compound & symmetry & case & theory & remark & result & observed \\
\hline
Mn2OSe & P-4m2 & +1% biaxial strain in the (001) plane & PET-OMat-S (machine-learned potential) & - & E_strain 4.745 meV per atom; average in-plane stress (tensile positive) 1.340 GPa & - \\
Sb5Sn & R32 & - & DFT (PBE) & doubtful: it includes the strain energy of another functional's geometry & ΔH_f 0.23 eV per atom & - \\
Sr2ZrHfO6 & Pmm2 & - & MACE-MPA-0 (machine-learned potential) & - & modulus of rigidity (Hill average) 60.00 GPa; aggregate Young's modulus Y (VRH) 157.8 GPa; ν_H 0.315; longitudinal acoustic velocity (polycrystalline average) 5.997 km/s; transverse wave speed c_T in a polycrystalline solid 3.119 km/s; Debye temperature from elastic wave velocities 425.5 K & - \\
orthorhombic Ge1 Si3 Ta1 Ti1 & C222 & (010) in-plane biaxial strain of -3% & DFT (PBEsol) & - & electronic density of states near the Fermi level (within about 0.4 eV) 0.283 states/eV per atom; E_strain 42.51 meV per atom; average in-plane stress (tensile positive) -16.60 GPa & - \\
tetragonal ordered Hf0.25Zr0.5Ti0.25O2 & I-42m & (110) in-plane biaxial strain of -3% & hybrid DFT (HSE06) & - & theoretical minimum direct energy gap 5.166 eV & - \\
tetragonal Co2 Fe5 Mn1 Ni2 & P4/mmm & -3% [100] uniaxial strain, lateral dimensions fixed & DFT (PBEsol) & doubtful & E_strain 7.330 meV per atom & - \\
rhombohedral Gd1 Na1 S1 Se1 & R3m & (0001) in-plane biaxial strain of -1.5% & DFT (PBEsol) & - & net spin moment 1.75 μB per atom & - \\
monoclinic Mo3 N4 V1 & P2/m & - & rSCAN & - & electronic density of states near the Fermi level (within about 0.2 eV) 0.515 states/eV per atom & - \\
trigonal ordered Sn0.5Si0.5O2 & P321 & - & DFT (PBEsol) & doubtful & theoretical VBM–CBM gap 2.26 eV & - \\
orthorhombic ordered Ge0.125Si0.875 & Amm2 & pressure: 4.5 GPa & DFT (PBEsol) & - & maximum distance from Si to its first-shell neighbors 2.353 Å; volume change -4.397 % & - \\
orthorhombic Cr1 O4 Sb1 & Cmcm & - & PET-OMat-S+D3(BJ) (machine-learned potential) & not the ground state & lowest zone-center optical phonon frequency (negative if imaginary) 106.9 cm-1 & - \\
WMoTa2S8 & P3m1 & at 1 GPa & rev-vdW-DF2 & - & theoretical VBM–CBM gap 0.00 eV & - \\
hexagonal diamond Si & P63/mmc & - & revPBE & without LO-TO splitting & maximum zone-center phonon frequency (no LO-TO splitting) 495 cm-1 & highest zone-centre phonon 516 cm⁻¹ (4-layer polytype, powder, Raman at room temperature) \\
Se2 W1 & - & two-dimensional crystal, biaxial strain ε_∥ = +0.5% & DFT (r2SCAN) & - & valence band maximum below the vacuum level 5.36 eV & - \\
Tl4C2TeSe & R3m & - & r2SCAN+D3(BJ) & - & average volume per atom 25.7 Å³/atom & - \\
15R-ZnS & R3m & shear strain of +6.75% between the [11-20] and [1-100] directions & DFT (PBEsol) & - & theoretical minimum direct energy gap 1.936 eV & unstrained ZnS (zincblende, F-43m): band gap 3.54 eV (300 K, direct) \\
hexagonal In1 Te1 & P-6m2 & - & SevenNet-0+D3(BJ) (machine-learned potential) & - & average volume per atom 35.4 Å³/atom & In1 Te1 (Fm-3m): volume 29.22 Å³/atom (diffraction) \\
Hf2GeSiO8 & Cmmm & - & DFT (LDA) & - & theoretical VBM–CBM gap 1.36 eV & - \\
InB7N8 & Cmm2 & at 8 GPa & rev-vdW-DF2 & doubtful & directional harmonic mean hole mass ⟨1/m_h*⟩⁻¹ 0.717 m0 & - \\
L12 Mg3Sn & - & - & DFT (PBEsol) & - & average volume per atom 23.2 Å³/atom & - \\
hexagonal Co2 Nb1 & P6422 & pressure: 4.5 GPa & DFT (PBE) & - & electronic density of states near the Fermi level (within about 0.2 eV) 1.221 states/eV per atom; spin polarization around the Fermi energy -38.86 %; largest on-site spin moment 0.267 Bohr magnetons & - \\
zuktamrurite (FeP2) & - & (001) in-plane biaxial strain of +4.5% & DFT (PBEsol) & without LO-TO splitting & maximum zone-center phonon frequency (no LO-TO splitting) 430 cm-1 & - \\
orthorhombic Mn2 O5 Sr2 & Pbam & AFM, alternating (100) planes & DFT (r2SCAN) & - & net spin moment 0.00 μB per atom & - \\
orthorhombic ordered Si0.5Ge0.5 & Pmma & -3% biaxial (010) strain at constant perpendicular cell length & Tersoff (force field) & - & lowest zone-center optical phonon frequency (negative if imaginary) 176.0 cm-1 & - \\
trigonal Ge6 Ni2 Ru1 & P-3m1 & - & DFT (PBEsol) & - & theoretical VBM–CBM gap 0.00 eV & - \\
Mn2ZnS3 & C2/m & C2/m order & vdW-DF2 & not the ground state; doubtful: it includes the strain energy of another functional's geometry & total-energy difference E − E(ordered Immm) -16.74 meV per atom & - \\
rhombohedral O3 Sn1 Zr1 & R3m & (0001) in-plane biaxial strain of +0.5% & PET-MAD-S 1.6+D3(BJ) (machine-learned potential) & - & average volume per atom 14.6 Å³/atom & - \\
fluorite-type CoSi2 & Fm-3m & - & PW91 & - & average volume per atom 13.0 Å³/atom & volume 12.87 Å³/atom (diffraction) \\
Sn & Pm-3m & at 8 GPa & revPBE & - & theoretical VBM–CBM gap 0.00 eV & Sn (α, Fd-3m) at ambient pressure: band gap 0.0 eV (0 K) \\
monoclinic C1 Ge1 Si6 & Pm & (001) in-plane biaxial strain of -3% & DFT (PBE) & - & electronic density of states near the Fermi level (within about 0.2 eV) 0.150 states/eV per atom; average in-plane stress (tensile positive) -6.250 GPa & - \\
hexagonal diamond (C) & - & (0001) in-plane biaxial strain of -1% & SCC-DFTB (tight binding) & - & directional harmonic mean hole mass ⟨1/m_h*⟩⁻¹ 0.565 m0; E_strain 5.529 meV per atom; average in-plane stress (tensile positive) -16.12 GPa & C (diamond, Fd-3m): hole mass 1.1 m_e (single crystal, effective mass from Hall data, natural p-type, Hall measurements) \\
BiSbS3 & Cc & - & PET-MAD-S 1.6 (machine-learned potential) & - & ΔH_f -0.31 eV per atom & - \\